hexagonal tantalum dioxide in #194 was studied in PBE+D3(BJ), where its density equals 9.457 g/cc, its average nearest-neighbor distance ⟨d_NN⟩ equals 2.079 Å, its lattice parameter a equals 2.963 Å, its unit-cell parameter c equals 9.836 Å and its mean Ta-site bond distance (CN = 6) equals 2.079 Å. As measured, TaO2 (phase not stated) has a density of 10 g/cm³ (tetragonal).
Within PBEsol, monoclinic ZnCdSiTe4 in #5 is found to have a lattice parameter a of 8.877 Å, a b-axis length of 11.12 Å, a unit-cell parameter c of 6.279 Å, a density of 5.428 g/cc and an average nearest-neighbor distance ⟨d_NN⟩ of 2.585 Å.
Within rev-vdW-DF2, hexagonal CdPbS2 in #187 is found to have an enthalpy of formation of -0.38 eV per atom.
Within PBEsol, TiO2 in P3221 is found to have a mean atomic volume of 19.8 Å^3/atom. Measurements on TiO2 (P42/mnm) find a volume of 10.40 Å³/atom (diffraction).
Within PBEsol, an ultrathin sheet of vanadium diselenide (-3% uniaxial strain along the shortest lattice vector) is found to have an electronic DOS in a window of about ±0.2 eV centered on the Fermi energy of 0.577 states/eV per atom, a degree of spin polarisation around E_F of -13.16 %, a maximum local spin moment of 0.537 μ_B, an elastic strain energy of 7.084 meV atom⁻¹ and a uniaxial stress as force per unit width (positive for tension) of -2.384 N/m.
TiPtSi in F-43m was studied in PET-OMat-S+D3(BJ) (machine-learned potential), where its enthalpy of formation equals -0.94 eV per atom.
Within PBE, monoclinic AgAl in #12 (+1% isotropic strain within the (100) plane) is found to have an electronic DOS in a window of about ±0.2 eV centered on the Fermi energy of 0.370 states/eV per atom, a ⟨v_F⟩ of 9.398 10⁵ m/s, an elastic strain energy of 0.633 meV atom⁻¹ and a mean biaxial stress (tension positive) of 0.656 GPa.
Within MACE-MPA-0 (machine-learned potential), cubic mercury(II) phosphide in #206 is found to have a mean atomic volume of 25.4 Å^3/atom.